Experiment gives C34H28N4 (C2/m) at ambient pressure a volume of 10.25 Å³/atom (296 K, diffraction). According to HSE06+D3(BJ), C34H28N4 (space group C2/m) (at 3 GPa) has a cell volume per atom of 8.3 Å³/atom.